First-principles data

Q: What does r2SCAN meta-GGA give for Hf3N4 (Pnma)?
A: The calculated bandgap energy is 1.37 eV.
Experiment gives Hf3N4 (I-43d) a band gap of 1.8 eV (at an unstated temperature, by x-ray absorption and emission).

Q: What does DFT-LDA give for MgAg2SnTe3Se (Cm)?
A: The calculated bandgap energy is 0.00 eV.

Task: estimate the DFT (PBEsol) result for the (100) surface of CaLa2Ru (C2/m) (18.8 Å film).
Answer: calculated bandgap energy 0.00 eV

Q: What does r2SCAN meta-GGA give for the HfTaSi(100) surface (P4/nmm) (film thickness 9.5 Å)?
A: The calculated bandgap energy is 0.00 eV.